Computed values

InPt6Pd2 [Imm2, #44], +2.25% isotropic strain within the (100) plane | PBEsol | volume per atom: 15.5 Å³ per atom
CuCo [Pm-3m, #221], P = 10 GPa | PBEsol | volume per atom: 10.4 Å³ per atom
CaAl2O4 [P21/m] | rigid-ion Morse (force field) | volume per atom: 10.2 Å³ per atom; vs measured: CaAl2O4 (P21/c): volume 12.73 Å³/atom (diffraction)
Cd3Cu2Mn3 [Immm, #71] | PBEsol | volume per atom: 15.4 Å³ per atom
CdAuSb [P213, #198] | PET-MAD-S 1.6 (machine-learned potential) | volume per atom: 24.7 Å³ per atom
CrNaTe2 [P-3m1, #164] | PET-OMat-S (machine-learned potential) | volume per atom: 26.5 Å³ per atom
Mn6Zr2B [Fm-3m, #225] | N12 | volume per atom: 12.8 Å³ per atom
CuLiSO4 [I-4, #82] | PBEsol+D3(BJ) | volume per atom: 11.6 Å³ per atom